First-principles data

[PBEsol+U+SOC] GdNbO4 [C2/c], +2% biaxial strain in the (001) plane: maximum local spin moment = 6.808 Bohr magnetons, largest absolute orbital contribution to an atom's magnetic moment = 0.008 Bohr magnetons
[HSE06] MnFe5In4 [P4/mmm]: N(E) within ~0.2 eV of E_F = 0.351 states/eV per atom, spin polarization near E_F = -38.00 %, maximum local spin moment = 3.583 Bohr magnetons
[PBEsol] cubic InTi4NiSe8 [F-43m]: cell volume per atom = 21 A^3/atom
[MACE-MPA-0 (machine-learned potential)] trigonal UAs2O6 [P-3m1]: formation enthalpy = -1.9 eV atom⁻¹
[PBEsol] RuMn2Al3 [P4/mmm]: density = 6.302 g/cc, avg. NN distance r_NN = 2.537 angstrom, unit cell dimension a = 2.933 angstrom, c-axis length = 8.943 angstrom, mean bond length between the Mn site and its 14 nearest neighbours = 2.728 angstrom
[r²SCAN] W2B [I4/mcm]: cell volume per atom = 12 A^3/atom; vs measured: volume 12.26 Å³/atom (diffraction)
[LDA] HfSn2SSe5 [P3m1] (remark: doubtful: it includes the strain energy of another functional's geometry): formation enthalpy = -0.7 eV atom⁻¹
[PBEsol+U] orthorhombic PbHfO3 [Amm2], constrained to the PbTiO3 lattice: directionally averaged hole effective mass (harmonic mean) = 0.435 m_0
[PET-OMat-S (machine-learned potential)] trigonal Cs2NaAlI6 [P-3m1]: incompressibility = 6 GPa
[r2SCAN+D3(BJ)] trigonal WMo2SnSe8 [P3m1]: lowest zone-center optical phonon frequency (negative if imaginary) = 13.97 1/cm
[HSE06] rhombohedral MgGa2SiO6 [R3]: calculated energy band gap = 5.6 eV
[r²SCAN] rhombohedral Hf6NO [R-3], at p = 3 GPa: unit cell dimension a = 5.526 angstrom, c-axis length = 15.37 angstrom, density = 13.49 g/cc, avg. NN distance r_NN = 2.215 angstrom, distance from oxygen to the closest atom in its first coordination shell = 2.242 angstrom, distance from oxygen to the furthest atom in its first coordination sphere = 2.242 angstrom